Computed values

Q: What does WC give for rhombohedral Zn$_{2}$HfGeO$_{6}$ (R3, rhombohedral) (remark: doubtful)?
A: The reciprocal of the direction-averaged inverse hole effective mass is 3.484 mₑ.

Task: estimate the MACE-MPA-0 (machine-learned potential) result for CuGaO2 (P4/mmm).
Answer: E$_{form}$ -1.0 eV/atom

Q: What does rigid-ion Morse (force field) give for ZrGeSi2O8 (P3m1)?
A: The mean atomic volume is 21 Å³/atom.

Q: What does PBEsol give for tetragonal SnSi$_{2}$C$_{3}$ (I$\bar{4}$m2, tetragonal) (biaxially strained by +1.2% in the (001) plane)?
A: The a-axis length is 3.269 Å, the lattice constant c is 13.69 Å, the density ρ is 4.788 g/cm^3, the average nearest-neighbor distance ⟨d$_{NN}$⟩ is 1.958 Å, the smallest first-neighbour distance of carbon is 1.917 Å and the longest C bond length in the first coordination shell is 2.140 Å.

Q: What does LDA give for a 2D sheet of SnO (+2% in-plane biaxial strain)?
A: The theoretical direct gap E$_{g}$,dir is 2.745 eV.

Task: estimate the r2SCAN result for trigonal PtCuAl$_{3}$ (P3m1, trigonal) (under biaxial strain of +2% in the (0001) plane, other dimensions fixed).
Answer: mean density of states in a window of roughly ±0.2 eV centred on E$_{F}$ 0.175 states/eV per atom, energy difference ΔE with respect to the unstrained lattice 11.75 meV atom⁻¹ and mean in-plane normal stress in the tension-positive convention 5.852 GPa

Task: estimate the PBEsol result for orthorhombic ZrPtGe$_{2}$ (Pmc2$_{1}$, orthorhombic).
Answer: E$_{form}$ -0.5 eV/atom

Q: What does RPBE give for trigonal TaSiC$_{2}$ (P3m1, trigonal) (at p = 1.5 GPa)?
A: The theoretical energy band gap is 0.0 eV.

Q: What does SevenNet-0+D3(BJ) (machine-learned potential) give for monoclinic ordered WSe$_{1.25}$Te$_{0.75}$ (Cm, monoclinic) (biaxially strained by +2.4% in the (100) plane)?
A: The energy difference ΔE with respect to the unstrained lattice is 13.83 meV atom⁻¹ and the mean in-plane normal stress in the tension-positive convention is 4.108 GPa.

Q: What does PBE give for rhombohedral InBN$_{2}$ (R$\bar{3}$m, rhombohedral)?
A: The mean atomic volume is 9 Å³/atom.

Task: estimate the PET-MAD-S 1.6 (machine-learned potential) result for CuGaSSe (Pmm2).
Answer: E$_{form}$ -0.6 eV/atom

Q: What does WC give for monoclinic PtNiGeSi (P2$_{1}$, monoclinic) (biaxially strained by +1% in the (100) plane)?
A: The DOS at the Fermi level is 0.414 states/eV per atom.

Task: estimate the PBE result for orthorhombic ordered SnS$_{0.5}$Se$_{0.5}$ (Pmmn, orthorhombic).
Answer: E$_{form}$ -0.4 eV/atom

Q: What does HSE06 give for rhombohedral ordered Sn$_{0.2}$Si$_{0.3}$Ge$_{0.5}$ (R3m, rhombohedral) (uniaxially strained by +1.5% along [0001], zero transverse strain) (remark: doubtful: the step to a band edge, which was taken from another method's bands, may not hold here)?
A: The theoretical energy band gap is 0.0 eV.

Task: estimate the PBEsol result for trigonal CuSbSe$_{2}$ (P3m1, trigonal).
Answer: mean density of states in a window of roughly ±0.2 eV centred on E$_{F}$ 0.492 states/eV per atom and avg. Fermi velocity v$_{F}$ 3.998 10⁵ m/s

Q: What does revTPSS give for monoclinic ordered Sc$_{0.25}$In$_{0.5}$Ga$_{0.25}$N (Cm, monoclinic)?
A: The average electron effective mass is 0.11 mₑ.

Q: What does GFN1-xTB (tight binding) give for rhombohedral ordered Ga$_{0.8}$Al$_{0.2}$P (R3m, rhombohedral) (shear strain of +6.75% between the [11$\bar{2}$0] and [1$\bar{1}$00] directions)?
A: The energy difference ΔE with respect to the unstrained lattice is 13.45 meV atom⁻¹ and the shear stress is 2.863 GPa.

Q: What does PET-OMat-S (machine-learned potential) give for trigonal Cs$_{4}$Au$_{6}$S$_{5}$ (P31m, trigonal) (+1.5% uniaxial deformation along [0001])?
A: The mean atomic volume is 36 Å³/atom.
Experimentally, unstrained Cs4Au6S5 (P31m) has a volume of 32.04 Å³/atom (diffraction).

Task: estimate the PBE result for YAl2GaN4 (Cmmm) (on the lattice of YScAl2N4).
Answer: average nearest-neighbor distance ⟨d$_{NN}$⟩ 2.191 Å and mean Ga-site bond distance (CN = 6) 2.153 Å

Task: estimate the PBE+D3(BJ) result for hexagonal ordered Nb$_{0.5}$Ta$_{0.5}$MoS$_{4}$ (P$\bar{6}$m2, hexagonal) (remark: doubtful).
Answer: mean density of states in a window of roughly ±0.4 eV centred on E$_{F}$ 0.343 states/eV per atom

Q: What does SCAN give for orthorhombic HfWTi$_{2}$O$_{8}$ (Cmm2, orthorhombic) (remark: doubtful: the average over energy may be far from the value at the Fermi level itself, and can even change the other way)?
A: The mean density of states in a window of roughly ±0.4 eV centred on E$_{F}$ is 0.271 states/eV per atom and the DOS spin polarization near E$_{F}$ is 68.53 %.

Task: estimate the r2SCAN result for orthorhombic Zr$_{2}$TiNbC$_{2}$Si$_{2}$ (Pmm2, orthorhombic) (biaxially strained by +1.6% in the (010) plane).
Answer: a-axis length 3.178 Å, unit cell dimension b 5.936 Å, lattice constant c 6.705 Å, density ρ 5.297 g/cm^3, average nearest-neighbor distance ⟨d$_{NN}$⟩ 2.301 Å and smallest first-neighbour distance of carbon 2.157 Å

Q: What does PBE0@PBE give for cubic Ba$_{3}$AsSb (Pm$\bar{3}$m, cubic)?
A: The theoretical energy band gap is 1.3 eV.

Q: What does SevenNet-l3i5 (machine-learned potential) give for CoNi3Ge2Si2 (Pm)?
A: The compression modulus is 160 GPa.